crystal	symmetry	system	method	result	expt.
TiV₂N	P4/nmm	-	hybrid DFT (HSE06)	heat of formation -0.98 eV/atom	-
In2Si2O7	C2/m	-	hybrid DFT (HSE06)	unit cell dimension a 6.638 Å; b lattice parameter 8.652 Å; cell length c 4.718 Å; crystal density 5.002 g/cc; nearest-neighbor distance averaged over all atoms 1.715 Å; conventional unit-cell parameter β 102.9 °	a = 6.626, b = 8.604, c = 4.707 Å (single crystal, 300 K, single-crystal X-ray diffraction, on the paper's own axes), density = 5112 kg/m³
Ag4AlGa3Te8	C2	-	DFT (PBEsol)	calculated lowest direct bandgap 0.419 eV	-
Pd₂Ge	P4/nmm	-1.2% biaxial strain in the (001) plane	DFT (PBEsol)	average DOS within approximately ±0.2 eV of the Fermi level 0.171 states/eV per atom; ΔE vs. the undeformed cell 3.663 meV/atom; mean biaxial stress (tension positive) -3.300 GPa	-
NaNbS₂	P6̄m2	-2% biaxial strain in the (0001) plane	DFT (PBEsol)	CBM effective mass 0.47 m_0	-
La2Au3Al4Ge	P-4m2	-3% uniaxial strain along [100]	hybrid DFT (HSE06)	cell volume per atom 20.4 Å³/atom	-
NaCl-type NpP	-	-	DFT (r2SCAN)	average DOS within approximately ±0.2 eV of the Fermi level 1.122 states/eV per atom; mean carrier speed at the Fermi energy 1.684 10⁵ m/s; near-E_F spin polarization 78.08 %; max. atomic spin moment m_s 3.637 μB	ordered moment = 2.3 μB (NaCl type, for Np, larger of two moments in 3+3- structure)
CoRh₃Sb₄S₄	R3	on the lattice of CoRh3As4S4	TASK	CBM effective mass 2.58 m_0	-